HSE predicts that intermetallic SrCo3AlGa (P6_3/mmc, no. 194) (remark: doubtful) has a volume of 17.8 Å³/atom.
optB88-vdW predicts that PdAuAg (I4mm) has a volume of 16.8 Å³/atom.
PET-OMAD-S (machine-learned potential) predicts that the lithium strontium nitride Li4SrN2 (I4_1/amd, no. 141) has a volume of 13.7 Å³/atom.
r²SCAN gives the strontium gallium sulfide SrGa4S7 (C2/c, no. 15) a volume of 24.6 Å³/atom.
OFR2 gives the sodium lutetium oxide Na3LuO3 (Pm-3m, no. 221) a volume of 13.6 Å³/atom.
GGA-PBEsol predicts that hexagonal diamond Si (P63/mmc) (-1% uniaxial strain along [0001]) has a volume of 19.9 Å³/atom. In experiments on unstrained Si (Fd-3m), the volume is 20.02 Å³/atom (298 K, diffraction).
MACE-MPA-0+D3(BJ) (machine-learned potential) predicts that the beryllium lithium gallium selenide Be2LiGaSe4 (I-42m, no. 121) has a volume of 19.5 Å³/atom.
PET-MAD-S 1.6 (machine-learned potential) gives Ga6PAs5 (P-4m2, no. 115) a volume of 22.4 Å³/atom.
HSE predicts that CaY3Pt4Zn2 (C2) has a volume of 20.7 Å³/atom.
GGA-PBEsol gives IrRhZnAl (F-43m) (-2.4% biaxial strain in the (110) plane) a volume of 12.8 Å³/atom.
GFN1-xTB (tight binding) gives ordered Ge0.625Si0.375 (R3m, no. 160) (+2.4% uniaxial deformation along [11-20]) a volume of 23.7 Å³/atom.
BEEF-vdW predicts that NaAlSe2 (R-3m) has a volume of 21.6 Å³/atom. In experiments on NaAlSe2 (C2/c), the volume is 24.88 Å³/atom (diffraction).
PET-OMat-S (machine-learned potential) predicts that intermetallic FeCo3Pt2 (P2/m, no. 10) has a volume of 12.8 Å³/atom.
HISS+SOC predicts that Ta4Cr3 (P6/mmm) (+2.4% uniaxial strain along [0001]) has a volume of 15.4 Å³/atom.
LDA predicts that PtH2Br2 (Cmmm) has a volume of 16.5 Å³/atom.
PET-MAD-S 1.6 (machine-learned potential) predicts that Hf2ZrCN2 (P3m1) has a volume of 12.2 Å³/atom.